When InGaS2 [P63mc] is calculated with PET-MAD-S 1.6+D3(BJ) (machine-learned potential), the B_0 is 35 GPa.
When Hg3SSeTe [P3m1] is calculated with PET-MAD-S 1.6 (machine-learned potential), the B_0 is 44 GPa.
We ran r²SCAN on K2AgInCl6 [No. 225] and found that its B_0 is 32 GPa.
We ran PET-OMat-S+D3(BJ) (machine-learned potential) on ZnGaAlSe4 [No. 82] and found that its B_0 is 43 GPa.
When cubic BaSnO3 is calculated with DFT-LDA, the B_0 is 167 GPa. In the lab, it shows a bulk modulus of 176 GPa (cubic perovskite, powder, 300 K, high-pressure synchrotron x-ray diffraction).
We ran PET-OMat-S (machine-learned potential) on NbSiC2 [P3m1] and found that its B_0 is 185 GPa.
We ran MACE-MPA-0+D3(BJ) (machine-learned potential) on HgZnS2 [P3m1] and found that its B_0 is 67 GPa.
We ran PET-MAD-S 1.6 (machine-learned potential) on TaNbN2 [Imm2] and found that its B_0 is 293 GPa.
We ran PET-MAD-S 1.6 (machine-learned potential) on SrCaPCl [No. 123] and found that its B_0 is 44 GPa.
When In3Pb2 [No. 12] is calculated with MACE-MPA-0 (machine-learned potential) (remark: doubtful), the B_0 is 35 GPa.
When AlN [Fm-3m] is calculated with r²SCAN, the B_0 is 278 GPa. Experimentally, AlN (Fm-3m) has a bulk modulus of 304 GPa (shock compression equation of state).
When NbBi [No. 109] is calculated with PET-MAD-S 1.6 (machine-learned potential), the B_0 is 121 GPa.